At the HSE06@PBE level, Cd₃Zn₅S₈ [No. 156] shows a calculated minimum vertical band gap of 2.315 eV.
According to HSE06@PBE, SnC7 [P-43m] has a calculated minimum vertical band gap of 2.451 eV.
At the GW (G0W0 from PBE) level, anatase (titania) (-1% biaxial strain in the (110) plane) shows a calculated minimum vertical band gap of 3.924 eV. When unstrained TiO2 (anatase, I41/amd) is measured, the smallest direct gap is 3.98 eV (experiment quoted from earlier work).
At the LDA+U level, Ag2WO4 [Fd-3m] shows a calculated minimum vertical band gap of 1.416 eV. In experiments on it, the band gap is 3.21 eV (powder, diffuse reflectance).
At the HSE06@PBE level, AgCd₂InS₄ [No. 31] shows a calculated minimum vertical band gap of 1.803 eV.
At the PBE+D3(BJ) level, SiO2 [P6222] (+3% biaxial strain in the (11-20) plane, other dimensions held) shows a calculated minimum vertical band gap of 5.285 eV. Experimentally, unstrained SiO2 (P42/mnm) has an optical gap of 8.75 eV (single crystal, 290 K, optical absorption threshold).
At the rev-vdW-DF2 level, SnGe₃Te₄ [No. 6] (remark: doubtful: the gap is so narrow that the bands may be crossed or inverted) shows a calculated minimum vertical band gap of 0.439 eV.
At the GW (G0W0 from PBE) level, Al₃BN₄ [No. 156] shows a calculated minimum vertical band gap of 6.204 eV.
According to HSE06@PBE, Zn₂TeSe [No. 115] (+0.5% biaxial strain in the (100) plane) has a calculated minimum vertical band gap of 1.637 eV. When unstrained ZnSe0.5Te0.5 (alloy, F-43m) is measured, the band gap is 2.3 eV.
At the PBE0@PBE level, cubic boron arsenide [No. 216] shows a calculated minimum vertical band gap of 4.733 eV. In experiments on it, the smallest direct gap is 4.12 eV (298 K, ellipsometry).
According to GFN1-xTB (tight binding), β-silicon nitride (-1.5% uniaxial strain along [0001]) has a calculated minimum vertical band gap of 5.059 eV. Experiment gives unstrained Si3N4 (cubic spinel, Fd-3m) a band gap of 4.8 eV (powder, soft X-ray absorption and emission spectroscopy).
According to vdW-DF2, CuSbCl₄ [No. 10] (on the lattice of CuSbBr4) has a calculated minimum vertical band gap of 0.457 eV.
At the GW (G0W0 from PBE) level, BaSrHfTiO₆ [No. 216] (-2.25% biaxial strain in the (001) plane) shows a calculated minimum vertical band gap of 4.061 eV.
At the PBE+D3(BJ) level, trigonal selenium [No. 154] (+3.6% biaxial strain in the (11-20) plane, other dimensions held) shows a calculated minimum vertical band gap of 0.281 eV. Measurements on unstrained Se (P3221) find a smallest direct gap of 1.95 eV (at an unstated temperature).
According to hybrid DFT (HSE06), K2IBr [P4/mmm] has a calculated minimum vertical band gap of 4.394 eV.
According to PBE0@PBE, CdZn₃S₄ [No. 156] has a calculated minimum vertical band gap of 3.365 eV. In experiments on Cd0.25Zn0.75S (alloy, P63mc), the band gap is 3.2 eV (film, optical absorption).
According to HSE06@PBE, wurtzite gallium(III) arsenide has a calculated minimum vertical band gap of 1.255 eV. In experiments on GaAs (sphalerite, F-43m), the band gap is 1.43 eV (at Γ).
At the GW (G0W0 from PBEsol) level, zinc-blende cadmium selenide [No. 216] shows a calculated minimum vertical band gap of 1.208 eV. In the lab, CdSe (F-43m) shows a band gap of 1.7 eV (zincblende, 300 K).
At the PBE0@PBE level, InTaO₄ (indium tantalate) [No. 65] (-2% biaxial strain in the (100) plane) shows a calculated minimum vertical band gap of 5.002 eV.
At the WC level, hexagonal WO3 [P6/mmm] shows a calculated minimum vertical band gap of 1.251 eV. Experimentally, WO3 (P21/c) has a smallest direct gap of 3.5 eV (direct optical gap, photoelectrochemical).
According to hybrid DFT (HSE06), YScGaN₃ [No. 156] (on the lattice of YScAlN3) has a calculated minimum vertical band gap of 2.864 eV.
According to hybrid DFT (HSE06), a 2D sheet of In₂SbBr has a calculated minimum vertical band gap of 1.871 eV.
According to hybrid DFT (HSE06), B4N3P [Amm2] has a calculated minimum vertical band gap of 1.995 eV.
At the DFT-PBE level, La2ZnTi3O10 [I-4m2] (at 8 GPa) shows a calculated minimum vertical band gap of 2.268 eV.
At the hybrid DFT (HSE06) level, SiGe₇ [No. 38] (+2% uniaxial strain along [010]) shows a calculated minimum vertical band gap of 0.334 eV.
At the HSE06@PBE level, Sr₃MgPtO₆ [No. 167] (+1.6% uniaxial strain along [1-100], other dimensions held) shows a calculated minimum vertical band gap of 4.553 eV.
According to B3LYP, ZrO₂ (zirconium oxide) [No. 60] has a calculated minimum vertical band gap of 6.195 eV. Experimentally, ZrO2 (monoclinic, P21/c) has a smallest direct gap of 5.3 eV (electron energy loss spectroscopy).
According to vdW-DF-cx, CdZnSnO₄ [No. 51] (+0.8% biaxial strain in the (001) plane) has a calculated minimum vertical band gap of 0.421 eV.
At the GW (G0W0 from LDA) level, matlockite-type bismuthyl bromide (+2.4% biaxial strain in the (001) plane) shows a calculated minimum vertical band gap of 3.305 eV. When unstrained BiOBr (P4/nmm) is measured, the smallest direct gap is 3.0 eV (293 K, optical absorption).
At the GFN1-xTB (tight binding) level, 4H-silicon carbide (+2% biaxial strain in the (0001) plane) shows a calculated minimum vertical band gap of 3.138 eV. Measurements on unstrained SiC (3C, F-43m) find a smallest direct gap of 6.0 eV (298 K).
According to DFT-PBE, GaAl₇N₈ [No. 25] has a calculated minimum vertical band gap of 3.279 eV.
According to B3LYP, SrPbSn2O6 [Pmm2] (on the lattice of BaPbSn2O6) has a calculated minimum vertical band gap of 3.329 eV.